Computed values

r2SCAN meta-GGA predicts that orthorhombic Ti6Nb2VZn3 (Cmmm) (-1.2% biaxial strain in the (001) plane) has a volume per atom of 15.9 A^3/atom.
In the lab, SrCl2 (Fm-3m) shows a volume of 28.23 Å³/atom (diffraction). r2SCAN meta-GGA predicts that tetragonal SrCl2 (strontium chloride) (P4_2/mnm) has a volume per atom of 33.6 A^3/atom.
HSE06 hybrid DFT gives rhombohedral Ga2AlB2Sb5 (R3m) a volume per atom of 24.4 A^3/atom.
GGA-PBEsol gives tetragonal Nb4Au (I4/m) a volume per atom of 17.4 A^3/atom.
DFT-LDA gives tetragonal In2NAs (P-4m2) a volume per atom of 20.3 A^3/atom.
DFT-LDA predicts that tetragonal ordered Mg0.5Cd0.25Zn0.25Te (P-4m2) (at 1.5 GPa) has a volume per atom of 30.2 A^3/atom.
PET-OMAD-S (machine-learned potential) predicts that rhombohedral Hf2Ta3Pt (R-3m) has a volume per atom of 18.7 A^3/atom.
r2SCAN meta-GGA predicts that MoMnFeAl (P4mm) (+3.6% biaxial strain in the (100) plane) has a volume per atom of 13.1 A^3/atom.
When Li3NbO4 (C2/m) is measured, the volume is 9.48 Å³/atom (300 K, diffraction). B3PW91 gives tetragonal Li3NbO4 (lithium orthoniobate) (I4/mmm) a volume per atom of 9.0 A^3/atom.
SevenNet-0 (machine-learned potential) gives trigonal TaNbC (P31m) a volume per atom of 14.2 A^3/atom.
HSE06 hybrid DFT gives tetragonal LaYCdZn (P4mm) a volume per atom of 26.7 A^3/atom.
HSE06 hybrid DFT gives CsGaCdBr6 (P312) a volume per atom of 38.2 A^3/atom.
GGA-PBEsol gives tetragonal SrBe2PAs (I4mm) a volume per atom of 17.2 A^3/atom.
r2SCAN+SOC gives cubic HfPdCuSn (F-43m) a volume per atom of 16.9 A^3/atom.
rVV10 gives triclinic TlIn3H4S4 (P1) a volume per atom of 22.9 A^3/atom.
r2SCAN meta-GGA gives YSc3GaN5 (R3m) a volume per atom of 11.6 A^3/atom.
optB88-vdW predicts that tetragonal Zr4Au3In (P4/mmm) has a volume per atom of 20.2 A^3/atom.
PET-OMat-S (machine-learned potential) predicts that MgMoIr2 (P4/mmm) has a volume per atom of 15.1 A^3/atom.
r2SCAN+D3(BJ)-ATM predicts that monoclinic BaPdO3 (C2/m) has a volume per atom of 14.8 A^3/atom.
In experiments on Sb2SeTe2 (R-3m), the volume is 30.32 Å³/atom (302 K, diffraction). rVV10 gives tetradymite-type Sb2SeTe2 (R-3m) a volume per atom of 32.2 A^3/atom.
GGA-PBEsol predicts that rhombohedral BeZn3STe3 (R3m) has a volume per atom of 24.1 A^3/atom.
HSEsol gives tetragonal BaRu2Sb2 (I4/mmm) a volume per atom of 23.1 A^3/atom.
GGA-PBEsol predicts that tetragonal V2RhSi2 (P4/mbm) has a volume per atom of 13.0 A^3/atom.
HSEsol gives orthorhombic Rh3Pd3Zn3InGa2 (Cmm2) (at 8 GPa) a volume per atom of 13.4 A^3/atom.